Calculated properties

MnB2 (C2/m)
functional: PBEsol
density of states within about 0.4 eV of the Fermi level: 0.610 states/eV per atom

S5 Sn4 (No. 87)
functional: r2SCAN
density of states within about 0.4 eV of the Fermi level: 0.375 states/eV per atom

Ta2Co (I4/mcm), Ti substituting for Ta, 1 in 16
functional: TM
remark: doubtful: it includes the strain energy of another functional's geometry
substitution energy: 0.07 eV

Li3CeSb2 (P-3m1), (10-10) surface, 11.8 Å film
functional: HSE06
calculated band gap: 0.48 eV

Mg1 Pd6 Sc1 (No. 123), neutral palladium-site vacancy (VPd) (next to 8 Pd and 4 Sc), 32-atom cell, from the pure elements
functional: r2SCAN
formation energy: 1.58 eV

AuSbTe (C2/c), (110) surface, 4.2 Å film
functional: r²SCAN+rVV10+SOC
remark: doubtful: it includes the strain energy of another functional's geometry
surface energy: 0.28 J/m2

Cd1 Sn1 Yb1 (No. 189), (10-10) face, 12.9 Å film
functional: PBEsol
work function: 3.45 eV

ordered In$_{0.5}$Ga$_{0.5}$Se (No. 187), lead dopant on a gallium site (PbGa) (next to 1 In and 3 Se), 1 in 12
functional: r²SCAN+rVV10
remark: doubtful: it includes the strain energy of another functional's geometry
substitution energy: 1.30 eV

α-beryllium monoxide, germanium dopant on a beryllium site (GeBe), 1 in 36
functional: CAM-B3LYP
calculated widest gap near the Fermi level: 8.088 eV
calculated gap between filled and empty levels: 8.088 eV
experimental value: undoped BeO (wurtzite, P63mc): band gap 10.6 eV

Al5 Rh1 Ru4, film, in (110) orientation,, about 9 Å thick ({310} on the underlying cubic axes)
functional: HSE12s+SOC
calculated band gap: 0.00 eV

Co1 Fe2 Pt1 (No. 119), (100) face, 3.6 Å film
functional: PBEsol
surface energy: 2.53 J/m2

AuCu I, scandium dopant on a copper site (ScCu), 1 in 16
functional: HSE12s
remark: doubtful: it relaxed to a cell whose proportions differ from the given one's by over 8%
density of states within about 0.4 eV of the Fermi level: 0.250 states/eV per atom

Mg2 S4 Se1 Zn3 (No. 119), (100) face, 7.8 Å film
functional: HSE12
ionization energy: 6.86 eV

Co3 Ni3 W2 (No. 155), (10-10) face, 3.9 Å film
functional: r²SCAN+rVV10
work function: 4.81 eV

ZrTi3MoC4 (Cm)
functional: PBEsol
formation energy: -0.73 eV/atom

ordered BaS$_{0.25}$Se$_{0.75}$ (No. 47)
functional: DD-r²SCANH
calculated widest gap near the Fermi level: 3.568 eV
calculated gap between filled and empty levels: 3.568 eV

In2 Pd16 Ti9 (No. 12), far pair
functional: SOGGA11
density of states within about 0.4 eV of the Fermi level: 0.515 states/eV per atom

SnGe6Si (Cm)
functional: r2SCAN
density of states within about 0.4 eV of the Fermi level: 0.043 states/eV per atom

Zn4As7P (P1)
functional: HSE06
remark: doubtful: it includes the strain energy of another functional's geometry
formation energy: -0.24 eV/atom

Mg1 N6 Sc5 (No. 12), (010) face, 4.7 Å film
functional: PBEsol
work function: 3.79 eV

B2 Cr1 O6 Zn1 (No. 148)
functional: HSEsol
largest spin moment on one atom: 1.857 μB

Co5 Fe1 Ti7 (No. 8)
functional: EAM (force field)
remark: doubtful: it relaxed to a cell whose proportions differ from the given one's by over 8%
volume: 14.4 Å³/atom

copper(I) tetracyanoborate (No. 215), rhenium dopant on a copper site (ReCu), 1 in 4
functional: PBEsol
net spin moment of the cell: 2 μB
largest spin moment on one atom: 0.466 μB

Ga1 Rh1 Ru1 Zr1 (No. 216), (110) face, 11.0 Å film
functional: HSE06
remark: doubtful: it includes the strain energy of another functional's geometry
surface energy: 2.32 J/m2

In4TaNb3O16 (C2)
functional: PBEsol
remark: doubtful
hole mass (harmonic mean over directions): 3.086 m_e

disodium diselenide (No. 194)
functional: LDA
remark: doubtful: the gap is so narrow that the bands may be inverted
mean electron effective mass: 0.13 m_e

Cs1 Ga1 Hg2 Se4, film, in (001) orientation,, about 9 Å thick (on the ordered crystal's own axes), with Cd for the outermost Hg
functional: PBEsol
electron affinity: 3.89 eV

Bi1 O8 Sc2 W1 (No. 65), (010) face, 10.3 Å film
functional: HSE06
calculated band gap: 0.00 eV

Hg1 S1 Te3 Zn3 (No. 38), neutral zinc on the mercury site (ZnHg), 32-atom cell
functional: HSE06
calculated widest gap near the Fermi level: 1.060 eV
calculated gap between filled and empty levels: 1.060 eV

ScPd5Ag2, (100) film, about 8 Å thick ({110} on the underlying tetragonal axes), with Cu for the outermost Ag
functional: HSE12
density of states within about 0.2 eV of the Fermi level: 0.224 states/eV per atom

Au3 Sb2 (No. 14), cadmium dopant on a gold site (CdAu) (6-fold site), 1 in 18
functional: PBEsol
density of states within about 0.4 eV of the Fermi level: 0.345 states/eV per atom

lutetium orthotantalate (No. 12), sulfur dopant on an oxygen site (SO) (next to 1 Lu and 2 Ta), 1 in 24
functional: r2SCAN
substitution energy: 4.12 eV